Computed values

When LaSeS (Cm, #8) is calculated with PBEsol, the heat of formation is -1.77 eV atom⁻¹. We ran PBEsol on PbSb2O6 (C2/m, #12) (on the lattice of PbV2O6) (remark: doubtful) and found that its calculated energy gap is 0.47 eV. In the lab, PbSb2O6 (P-31m) shows an optical gap of 3.54 eV (taking the edge as indirect, at an unstated temperature, by diffuse reflectance, on a powder). When the calcium rhodium phosphide CaRh4P3 (P4/mmm, #123) is calculated with PBEsol+DMFT, the largest screened d-shell local moment in the paramagnetic phase is 0.033 μB, the largest instantaneous d-shell moment m_inst is 1.189 μB and the quasiparticle mass enhancement is 1.089. When Pd2AlIn3 intermetallic (Pn-3m, #224) is calculated with r2SCAN, the near-Fermi-level density of states (DOS, window half-width ≈ 0.4 eV) is 0.384 states/eV per atom, the highest phonon frequency at q = 0 for the cell used in the calculation is 196.2 cm^-1 and the energy relative to the composition-weighted average of PdAl2 and PdIn2 in their Fm-3m forms is 55.20 meV atom⁻¹. When CrBa2SbO6 (Fm-3m, #225) (+1.5% biaxial strain in the (111) plane) is calculated with r²SCAN+SOC, the calculated energy gap is 0.89 eV. When La2SrTe2F4 (I4/mmm, #139) is calculated with EV93, the calculated energy gap is 1.05 eV. When In4ZnSb4S (R3m, #160) is calculated with PET-OMat-S (machine-learned potential), the heat of formation is -0.15 eV atom⁻¹. When PtSnZr2Se4Te4 (Cm, #8) is calculated with r²SCAN+D3(BJ), the cell volume per atom is 27.8 Å³/atom.